Q: What does PBEsol+DMFT give for N8Ti3Y5 (space group No. 166) (+0.8% uniaxial strain along [1-100])?
A: The calculated electronic band gap is 0.00 eV.

Q: What does PBEsol give for Hg3SeTe4Zn2 (space group No. 71)?
A: The density of states within about 0.2 eV of the Fermi energy is 0.462 states/eV per atom.

Task: estimate the r²SCAN+D3(BJ) result for C31H16Br2N9 (space group No. 2) (at 3 GPa).
Answer: volume per atom 10.2 Å³ per atom
In experiments on C31H16Br2N9 (P-1) at ambient pressure, the volume is 12.22 Å³/atom (293 K, diffraction).

Task: estimate the BEEF-vdW result for TiV3In2Ge2 (space group P3m1).
Answer: volume per atom 18.2 Å³ per atom